First-principles data

## Cs4HgCdTe2 in R-3m, ε_biax = +2% in the (0001) plane, all other strains zero
PET-OMAD-S (machine-learned potential) results
energy relative to the unstrained cell: 3.607 meV/atom
mean in-plane stress, positive in tension: 0.671 GPa

## CdIn2SnSb4 in Cm, biaxially strained by +1.5% in the (001) plane
PBEsol results
energy relative to the unstrained cell: 3.027 meV/atom
mean in-plane stress, positive in tension: 0.945 GPa

## beta-LiAl in Fd-3m
r2SCAN results
energy of formation: -0.2 eV/atom
expt.: formation enthalpy = -48.1 kJ/mol (298 K)

## GaAlO3 in R3, +1% biaxial strain in the (0001) plane
HSE06@PBE results
computed smallest direct gap: 5.604 eV
expt.: GaAlO3 (alloy, R-3c): band gap = 6.45 eV (film, XPS energy-loss onset)

## K2TaNbO6 in Fm-3m
WC results
volume: 13 Å³/atom

## Ga5P2As3 in R3m
PBEsol results
volume: 22 Å³/atom

## InGaSb2 in F-43m
SevenNet-0 (machine-learned potential) results
bulk modulus: 36 GPa

## Mo3VS8 in Pmm2
PBE+D3(BJ) results
density of states within about 0.4 eV of the Fermi level: 0.243 states/eV per atom

## Sc2InGaO6 in Cm, uniaxial strain ε = -1.5% along [010]
PBE results
hole mass (harmonic mean over directions): 2.388 m_e
energy relative to the unstrained cell: 0.677 meV/atom
uniaxial stress, positive in tension: -1.551 GPa

## spinel Sn3N4 in Fd-3m
PBE results
energy of formation: 0.1 eV/atom

## cubic BAs
LDA results
mean electron mass: 0.29 m_e

## NbWCO in P3m1
PBEsol results
volume: 12 Å³/atom